DFT results

[DFT-r2SCAN] Ga4NP2As in Pmm2, in the Ga4NP2Sb lattice (remark: without LO-TO splitting): highest optical phonon frequency at Γ = 439 cm⁻¹
[MACE-MPA-0+D3(BJ) (machine-learned potential)] Ga2Br4ICl in Cm (remark: without LO-TO splitting): highest optical phonon frequency at Γ = 253 cm⁻¹
[DFT-PBEsol] Hf3W3Ge2Si in P-62m (remark: without LO-TO splitting): highest optical phonon frequency at Γ = 441 cm⁻¹
[DFT-r2SCAN] BeZn3Te4 in I-42m, (001)-plane biaxial strain: -2% (remark: without LO-TO splitting): highest optical phonon frequency at Γ = 444 cm⁻¹
[rVV10] alpha-nitrogen in Pa-3, at p = 1.5 GPa (remark: without LO-TO splitting): highest optical phonon frequency at Γ = 2373 cm⁻¹ [measured: N2 (Pa-3) at ambient pressure: highest zone-centre phonon 2328 cm⁻¹ (Raman)]
[DFT-PBEsol] FeCoNi in I4mm (remark: without LO-TO splitting): highest optical phonon frequency at Γ = 278 cm⁻¹
[PET-MAD-S 1.6 (machine-learned potential)] cubic CaGeO3 perovskite in Pm-3m (remark: without LO-TO splitting): highest optical phonon frequency at Γ = 704 cm⁻¹
[DFT (LDA)] CsGeSbI6 in P312 (remark: doubtful: it relaxed to a cell whose proportions differ from the given one's by over 8%; without LO-TO splitting): highest optical phonon frequency at Γ = 169 cm⁻¹
[r2SCAN+D3(BJ)] Ga2AlTe3 in C2/m (remark: without LO-TO splitting): highest optical phonon frequency at Γ = 381 cm⁻¹
[PET-OMat-S (machine-learned potential)] InMnSn in P4/nmm (remark: without LO-TO splitting): highest optical phonon frequency at Γ = 192 cm⁻¹
[DFT-HSE06] Hf2ZnN in P63/mmc (remark: without LO-TO splitting): highest optical phonon frequency at Γ = 557 cm⁻¹
[DFT-r2SCAN] PdAg2Sn4 in R-3m, on the lattice of PdCu2Sn4 (remark: without LO-TO splitting): highest optical phonon frequency at Γ = 249 cm⁻¹
[PET-MAD-S 1.6 (machine-learned potential)] gallium phosphide (GaP) in I4/m, at p = 1 GPa (remark: without LO-TO splitting): highest optical phonon frequency at Γ = 355 cm⁻¹ [measured: GaP (zinc blende, F-43m) at ambient pressure: highest zone-centre phonon 367 cm⁻¹ (Raman spectroscopy)]
[MACE-MPA-0 (machine-learned potential)] YZr3Al8 in R3m (remark: without LO-TO splitting): highest optical phonon frequency at Γ = 405 cm⁻¹
[EAM (force field)] TaCo3 in Pmmn (remark: without LO-TO splitting): highest optical phonon frequency at Γ = 303 cm⁻¹
[PET-MAD-S 1.6 (machine-learned potential)] ordered Cd0.2Zn0.8Se in I-4m2 (remark: without LO-TO splitting): highest optical phonon frequency at Γ = 234 cm⁻¹